Calculated properties

Compound & Symmetry & Method & Remark & Result & experiment \\
\hline
barite-type plumbous sulfate & - & HSE06 & - & cell parameter a 8.544 Å; b-axis lattice constant 5.494 Å; unit-cell edge length c 7.076 Å & a = 8.48 Å (synchrotron powder XRD, on the paper's own axes) \\
scheelite-type lithium gadolinium tetrafluoride & - & r2SCANh & - & cell parameter a 5.200 Å; unit-cell edge length c 10.951 Å & - \\
Mg2GeSe4 & Pnma & r2SCAN & - & cell parameter a 13.511 Å; b-axis lattice constant 7.858 Å; unit-cell edge length c 6.344 Å & - \\
K$_{2}$Mn(SO$_{4}$)$_{2}$·2H$_{2}$O & P$\bar{1}$, #2 & r2SCAN+D3 & D3 may have made this false & cell parameter a 6.537 Å; b-axis lattice constant 7.236 Å; unit-cell edge length c 10.628 Å; α 72.76 °; angle β between lattice vectors a and c 74.19 °; γ 70.08 ° & - \\
CdDyCsSe$_{3}$ & Cmcm, #63 & PBE & - & cell parameter a 4.301 Å; b-axis lattice constant 16.368 Å; unit-cell edge length c 11.188 Å & a = 4.242, b = 15.827, c = 11.083 Å (153 K, diffraction, on the paper's own axes) \\
rock-salt lithium fluoride & - & revPBE+D3 & - & cell parameter a 4.003 Å & a = 4.027 Å (single crystal, from 2d spacing of (200) planes) \\
SnGa$_{4}$Ba$_{4}$Se$_{12}$ & P$\bar{4}$2$_{1}$c, #114 & r2SCAN+D4 & - & cell parameter a 13.699 Å; unit-cell edge length c 6.500 Å & a = 13.607, c = 6.51 Å (tetragonal) \\
A15 PbNb$_{3}$ & - & r2SCAN+rVV10 & - & cell parameter a 5.335 Å & a = 5.333 Å (diffraction) \\
famatinite-type Cu$_{3}$SbSe$_{4}$ & - & r2SCAN0 & - & cell parameter a 5.653 Å; unit-cell edge length c 11.281 Å & a = 5.654, c = 11.256 Å (tetragonal) \\
chalcopyrite CuInS2 & I-42d & PBE0 & - & cell parameter a 5.544 Å; unit-cell edge length c 11.192 Å & a = 5.528, c = 11.08 Å (chalcopyrite, 298 K) \\
rock-salt silver monobromide & - & PBE & - & cell parameter a 5.841 Å & a = 5.774 Å (fcc) \\
zirconium dodecaboride & Fm$\bar{3}$m, #225 & vdW-DF2 & - & cell parameter a 7.458 Å & a = 7.408 Å \\
zinc manganese oxide & I4$_{1}$/amd, #141 & RPBE & - & cell parameter a 5.775 Å; unit-cell edge length c 9.697 Å & a = 8.087 Å (tetragonally distorted spinel, 298 K, face-centred pseudo-cubic cell) \\
Cu$_{3}$SbSe$_{3}$ & Pnma, #62 & vdW-DF2 & - & cell parameter a 8.267 Å; b-axis lattice constant 10.894 Å; unit-cell edge length c 7.580 Å & a = 7.981, b = 10.604, c = 6.834 Å (powder, X-ray diffraction, on the paper's own axes) \\
Al$_{3}$Pd$_{2}$Sm & P6/mmm, #191 & r2SCAN0 & - & cell parameter a 5.414 Å; unit-cell edge length c 4.170 Å & a = 5.397, c = 4.199 Å (single crystal, 20 K, single-crystal neutron diffraction) \\
SnIrMn & F$\bar{4}$3m, #216 & optB88-vdW & - & cell parameter a 6.141 Å & a = 6.182 Å (diffraction) \\